HSE predicts that tetragonal LaInO in P4/nmm has a mean density of states in a window of roughly ±0.4 eV centred on E_F of 0.358 states/eV per atom.
r²SCAN predicts that trigonal Hf3NbCN3 in P3m1 (in the unit cell of Hf3ZrCN3) has a mean nearest-neighbor separation of 2.253 angstrom and a mean bond length between the Nb site and its 6 nearest neighbours of 2.257 angstrom.
SevenNet-l3i5 (machine-learned potential) gives trigonal Sn2GeSi9 in P3m1 (ε = +2.4% along [0001], all other strain components zero) (remark: without LO-TO splitting) a highest optical phonon frequency at Γ of 426 cm⁻¹.
MN15-L gives hexagonal Ca4Nb2O9 in P6_3/m a m_h* (harmonic average over directions) of 2.256 m_e.
GGA-PBEsol predicts that Mg2HfZrN4 in P2/m (remark: doubtful) has a static dielectric constant ε_0 of 47.
LDA gives tetragonal ScAu3Al2 in P4/mmm a formation enthalpy of -0.6 eV atom⁻¹.
GGA-PBEsol predicts that rhombohedral BaSrPdGa in R3m (remark: without LO-TO splitting) has a highest optical phonon frequency at Γ of 180 cm⁻¹.
GGA-PBEsol predicts that cubic KLi2Sb in Fm-3m has an electron effective mass m* of 0.47 m_e.
GGA-PBEsol gives monoclinic Cd3Zn2Se3STe in Cm (uniaxially strained by +1% along [010]) a computed electronic band gap of 0.4 eV.
optB88-vdW gives cubic Ru2Si in Fm-3m (pressurized to 8 GPa) a mean density of states in a window of roughly ±0.2 eV centred on E_F of 1.084 states/eV per atom and an avg. Fermi velocity v_F of 4.988 10⁵ m/s.
r²SCAN gives orthorhombic KLi2As in Pmmn a formation enthalpy of -0.7 eV atom⁻¹.
LDA gives tetragonal Cs2NaAsBr2Cl4 in I4/mmm an electron effective mass m* of 0.45 m_e.
r²SCAN predicts that cubic WFeCoSi in F-43m has a lowest optical phonon frequency at Γ (imaginary shown as negative) of 202.8 cm⁻¹.
GGA-PBEsol gives tetragonal MoGeSi in I4mm a compression modulus of 198 GPa.
r²SCAN gives Ag2ZnSiSTe3 in Cm a theoretical density of 5.489 g cm⁻³, a mean nearest-neighbor separation of 2.431 angstrom, an a-axis lattice constant of 8.204 angstrom, a b of 8.416 angstrom, a cell parameter along the c axis of 7.514 angstrom and a β (conventional cell) of 122.4 degrees.
HSE gives MnPtCu2 in I4/mmm a compression modulus of 140 GPa.
Experimentally, YAuGe (P63mc) has a volume of 20.52 Å³/atom (diffraction). BEEF-vdW predicts that hexagonal YAuGe in P6_3mc has a volume of 21 Å^3/atom.
r²SCAN gives rhombohedral La2PTe in R-3m (in the unit cell of La2AsTe) (remark: without LO-TO splitting) a highest optical phonon frequency at Γ of 237 cm⁻¹.
GGA-PBEsol predicts that monoclinic In5N3As2 in C2 has a lowest optical phonon frequency at Γ (imaginary shown as negative) of 69.40 cm⁻¹.
GGA-PBEsol gives trigonal FrAg3S2 in P-3m1 a formation enthalpy of -0.4 eV atom⁻¹.
optB88-vdW gives orthorhombic CsNa2Bi in Pmmn (pressurized to 6 GPa) a volume of 28 Å^3/atom.
GGA-PBEsol predicts that tetragonal SiS2 in I-42d (uniaxially strained by -4.5% along [001]) has a computed electronic band gap of 3.0 eV.
HSE predicts that monoclinic CaY2F8 in C2/m has a formation enthalpy of -4.2 eV atom⁻¹.
r²SCAN predicts that tetragonal Hf2Pd3Ag in P4mm (uniaxially strained by +0.5% along [001]) (remark: without LO-TO splitting) has a highest optical phonon frequency at Γ of 184 cm⁻¹.